DFT results

When SnIn₂CoAu₄ in No. 25 is calculated with GGA-PBEsol, the D(E) averaged from about 0.2 eV below to about 0.2 eV above EF is 0.792 states/eV per atom, the spin polarisation in the vicinity of the Fermi level is -57.96 % and the largest atomic spin magnetic moment is 1.797 μB.
We ran MACE-MPA-0 (machine-learned potential) on Cu₂SrB₂O₆ in No. 140 (remark: not the ground state) and found that its volume per atom is 13 Å³/atom. As measured, it has a volume of 12.25 Å³/atom (diffraction).
When RbK₃SeTe₄ in No. 44 ((001)-plane biaxial strain: -0.5%) is calculated with GGA-PBE (remark: doubtful), the longest center-to-vertex distance in the Rb coordination polyhedron is 3.752 angstrom.
We ran r2SCAN+rVV10 on Mo₃TaS₇Te in No. 8 ((100)-plane biaxial strain: -0.5%) and found that its D(E) averaged from about 0.4 eV below to about 0.4 eV above EF is 0.238 states/eV per atom.
We ran PET-OMat-S (machine-learned potential) on MoRuS₅ in No. 107 (remark: without LO-TO splitting) and found that its highest optical phonon frequency at Γ is 523 cm^-1.
We ran r²SCAN on Fe₂Cr₂BaO₇ in No. 155 and found that its net spin moment is 0.0 μB/atom.
We ran GFN1-xTB (tight binding) on GaB₅N₄P₂ in No. 38 (under an applied pressure of 1.5 GPa) and found that its volume per atom is 11 Å³/atom.
We ran GGA-PBE on Te₂V₂O₉ in No. 43 ((001)-plane biaxial strain: +2%) and found that its longest center-to-vertex distance in the V coordination polyhedron is 2.104 angstrom and its out-of-plane strain normal to (001) is -0.728 %.
When PtTi₄Si₃ in No. 6 (uniaxial strain ∥ [001]: +1.5%) is calculated with SevenNet-l3i5 (machine-learned potential), the strain energy Es is 0.857 meV/atom and the uniaxial stress (tension positive) is 1.170 GPa.
We ran r²SCAN on HfZr2TiO8 in P-42m (remark: doubtful: it includes the strain energy of another functional's geometry) and found that its E_form is -3.7 eV atom⁻¹.
When Mn₂NaSi₃O₉ in No. 2 is calculated with PBE+U, the E_form is -2.8 eV atom⁻¹.
We ran GFN1-xTB (tight binding) on AlGa₃In₂P₆ in No. 156 and found that its compression modulus is 71 GPa.
When VScC₂ in No. 166 ((0001)-plane biaxial strain: +0.75%) is calculated with DFT-LDA, the D(E) averaged from about 0.2 eV below to about 0.2 eV above EF is 0.214 states/eV per atom, the mean magnitude of the group velocity on the Fermi surface is 3.967 10⁵ m/s, the strain energy Es is 1.594 meV/atom and the average in-plane stress (tensile positive) is 3.549 GPa.
When B2 ScMg (using the MgLu cell parameters) is calculated with rev-vdW-DF2, the D(E) averaged from about 0.2 eV below to about 0.2 eV above EF is 1.314 states/eV per atom and the mean magnitude of the group velocity on the Fermi surface is 3.102 10⁵ m/s.
We ran r²SCAN on NbAlMg₄O₈ in No. 82 (+1.12% shear, axes [001] and [100]) and found that its calculated min. direct gap is 4.110 eV.
When ordered AlTe₀.₅Se₀.₅ in No. 160 is calculated with RPBE (remark: doubtful: it includes the strain energy of another functional's geometry), the E_form is -0.5 eV atom⁻¹.
When ordered TiSi₀.₅Ge₀.₅O₄ in No. 71 ((001)-plane biaxial strain: +0.5%) is calculated with TPSS, the calculated min. direct gap is 1.275 eV.
When ordered Ta₀.₅Nb₀.₅Se₄ in No. 89 is calculated with GGA-PBE, the a-axis lattice constant is 5.992 angstrom, the c is 6.478 angstrom, the crystallographic density Dx is 6.465 g cm⁻³, the mean nearest-neighbour distance is 2.599 angstrom, the min. Se–1NN distance is 2.575 angstrom and the longest center-to-vertex distance in the Se coordination polyhedron is 2.694 angstrom.
When ordered Sc₀.₂₅Ga₀.₅Al₀.₂₅N in No. 6 is calculated with PET-MAD-S 1.6 (machine-learned potential), the Hill shear modulus is 84.77 GPa and the Young's modulus E in the Hill approximation is 219.5 GPa.
We ran GGA-PBEsol on cubic perovskite ZrCaO₃ and found that its volume per atom is 14 Å³/atom. When it is measured, the volume is 12.99 Å³/atom (diffraction).
When PtCoSi₂ in No. 4 ((010)-plane biaxial strain: +2.25%) is calculated with PET-OMAD-S (machine-learned potential), the volume per atom is 13 Å³/atom.
We ran revPBE+D3(BJ) on Al₅N₂PAs₂ in No. 160 (-2.4% axial strain along [0001] at fixed cross-section) and found that its calculated band gap is 0.0 eV.
We ran DFT-LDA on SnTiSr₂O₆ in No. 87 (under an applied pressure of 6 GPa) and found that its volume per atom is 12 Å³/atom.
When GaAlP2 in Cm (+1% biaxial strain in the (010) plane) is calculated with GGA-PBE, the a-axis lattice constant is 20.36 angstrom, the b lattice parameter is 3.866 angstrom, the c is 6.453 angstrom, the crystallographic density Dx is 3.112 g cm⁻³, the mean nearest-neighbour distance is 2.388 angstrom and the min. Ga–1NN distance is 2.391 angstrom.